Calculated properties

| compound | theory | atomic volume [Å3/atom] | measured |
|---|---|---|---|
| β-BeO | DFT (PBEsol) | 7.1 | volume = 6.97 Å³/atom (diffraction) |